Calculated properties

We ran B3LYP on Ca3Mn2O7 (calcium manganese oxide) (Cmcm, orthorhombic) (-3.6% biaxial strain parallel to (001)) and found that its calculated band gap Eg is 2.08 eV. Experimentally, unstrained Ca3Mn2O7 (Cmc21) has a band gap of 1.29 eV (polycrystal, 295 K, diffuse reflectance).
When HfSiC2 (P3m1, trigonal) is calculated with PBE0@PBE, the calculated band gap Eg is 2.44 eV.
We ran HSE06@PBE on Bi2Te2S (R3m, rhombohedral) and found that its calculated band gap Eg is 0.97 eV. Measurements on Bi2Te2S (R-3m) find a band gap of 0.22 eV (polycrystal, from the Seebeck coefficient against temperature).
When Ti5B2Si (I4/mcm, tetragonal) is calculated with LDA, the calculated band gap Eg is 0.00 eV.
We ran HSE06@PBE on InGa2AlAs4 (indium gallium aluminum arsenide) (Cm, monoclinic) and found that its calculated band gap Eg is 1.28 eV.
When ScLuTi2O6 (scandium lutetium titanium oxide) (P-3m1, trigonal) (at p = 5 GPa) is calculated with PBE, the calculated band gap Eg is 0.00 eV.
When 2H-tungsten(IV) selenide (-1% biaxial strain parallel to (0001)) is calculated with GW (G₀W₀@LDA) (remark: doubtful), the calculated band gap Eg is 1.13 eV. Measurements on WSe2 (P63/mmc) find a band gap of 1.2 eV (n-type).
When Ge2Bi2Te5 (Cm, monoclinic) (+3% biaxial strain parallel to (010), zero out-of-plane strain) is calculated with PBE, the calculated band gap Eg is 0.31 eV.
We ran HSE06 on CuAu-ordered Ga2PAs and found that its calculated band gap Eg is 1.91 eV. Measurements on Ga2PAs (alloy, F-43m) find a band gap of 2.0 eV (300 K).
We ran LDA on Ge7Si5 (Cm, monoclinic) (remark: doubtful: the gap is so narrow that the bands may be crossed or inverted) and found that its calculated band gap Eg is 0.14 eV.
We ran revTPSS on GaVCSi (P3m1, trigonal) and found that its calculated band gap Eg is 0.00 eV.
We ran PBE0@PBE on Ge2SSe (Pmn21, orthorhombic) (at p = 3 GPa) and found that its calculated band gap Eg is 1.92 eV. In the lab, Ge2SSe (alloy, Pnma) at ambient pressure shows a band gap of 1.38 eV (polarised absorption and photoreflectance).